Simulation summary

KBeAs in C2/m was studied in HSE06 (remark: without LO-TO splitting), where its maximum zone-center phonon frequency (no LO-TO splitting) equals 656 cm^-1.
Within r2SCAN, ZnPt(CN)4 in Pccm (remark: without LO-TO splitting) is found to have a maximum zone-center phonon frequency (no LO-TO splitting) of 2291 cm^-1.
HfO(C4O4) in P4/m was studied in r2SCAN+rVV10 (remark: without LO-TO splitting), where its maximum zone-center phonon frequency (no LO-TO splitting) equals 1878 cm^-1.
Within r2SCAN+rVV10, B2TeSe4 in I4/m (remark: without LO-TO splitting) is found to have a maximum zone-center phonon frequency (no LO-TO splitting) of 713 cm^-1.
Within r2SCAN, MgCdZnP2 in P2/m (remark: without LO-TO splitting) is found to have a maximum zone-center phonon frequency (no LO-TO splitting) of 316 cm^-1.
Within r2SCAN, KGe3NbO9 in P-6c2 (remark: without LO-TO splitting) is found to have a maximum zone-center phonon frequency (no LO-TO splitting) of 972 cm^-1.
Within r2SCAN, NaLiSO4 in P1 (remark: without LO-TO splitting) is found to have a maximum zone-center phonon frequency (no LO-TO splitting) of 1137 cm^-1.
NaInI4 in Pmn2_1 was studied in r2SCAN+rVV10 (remark: without LO-TO splitting), where its maximum zone-center phonon frequency (no LO-TO splitting) equals 196 cm^-1.
Within r2SCAN, FeP4 in C2/c (remark: without LO-TO splitting) is found to have a maximum zone-center phonon frequency (no LO-TO splitting) of 573 cm^-1.
α-ZrNCl was studied in r2SCAN+rVV10 (remark: without LO-TO splitting), where its maximum zone-center phonon frequency (no LO-TO splitting) equals 660 cm^-1. In experiments on ZrNCl (R-3m), the highest zone-centre phonon is 605 cm⁻¹ (Raman scattering).
Ba2CaB6O12 in R-3 was studied in HSE06 (remark: without LO-TO splitting), where its maximum zone-center phonon frequency (no LO-TO splitting) equals 1554 cm^-1.
B2O3 in R3 was studied in r2SCAN (remark: without LO-TO splitting), where its maximum zone-center phonon frequency (no LO-TO splitting) equals 1518 cm^-1.
Within r2SCAN, Ca3In2N4 in C2/m (remark: without LO-TO splitting) is found to have a maximum zone-center phonon frequency (no LO-TO splitting) of 551 cm^-1.
Na3TlF6 in R3 was studied in r2SCAN (remark: without LO-TO splitting), where its maximum zone-center phonon frequency (no LO-TO splitting) equals 450 cm^-1.
Within r2SCAN+rVV10, IrNbO2Cl4 in C2/m (remark: without LO-TO splitting) is found to have a maximum zone-center phonon frequency (no LO-TO splitting) of 935 cm^-1.
cubic K2SiF6 in Fm-3m was studied in r2SCAN+rVV10 (remark: without LO-TO splitting), where its maximum zone-center phonon frequency (no LO-TO splitting) equals 735 cm^-1. Experimentally, it has a highest zone-centre phonon of 722 cm⁻¹ (cubic, powder, infrared and INS).